Calculated properties

Crystal, Symmetry, System, Theory, Remark, Volume [Å³ per atom], measured
Ga2Al6P6BiSb, Cm, at 1.5 GPa, PET-OMAD-S (machine-learned potential), -, 22, -
Ga6InN5As2, R3m, -, PBEsol, -, 15, -
Pt2W3, P63/mmc, -, PBEsol, -, 18, -
Ta2AlYO8, I-4, -, MACE-MPA-0 (machine-learned potential), -, 11, -
Ca3Sc3Si2TaO14, P321, -, MACE-MPA-0 (machine-learned potential), -, 13, -
MnRbKF5, Pmmm, -, SevenNet-l3i5 (machine-learned potential), -, 19, -
khatyrkite (CuAl2), -, -, r²SCAN, -, 14, volume 14.96 Å³/atom (diffraction)
GeSe3, P21/m, -, r2SCAN+rVV10, -, 25, -
MnPb4Se2Te3, I4mm, -1.2% biaxial strain in the (001) plane, MACE-MPA-0 (machine-learned potential), not the ground state, 31, -
Hf3C2, P-3m1, -, HSE06, -, 15, -
Al3N2As, Cmc21, +2.25% biaxial strain in the (001) plane, HSE06, -, 14, -
Rh2CuNiAl2, Cmcm, -, PBEsol, -, 15, -
Cu2CdSiTe4, Fmm2, -, PET-OMat-S+D3(BJ) (machine-learned potential), -, 27, -
WTaN2, Imm2, -, BEEF-vdW, -, 11, -
AlTeF, P-1, -, r2SCAN+D3(BJ), -, 23, -
orthorhombic AgCNS, Pnnm, +1% uniaxial strain along [001], r²SCAN, -, 20, unstrained AgCNS (Pnnm): volume 20.16 Å³/atom (diffraction)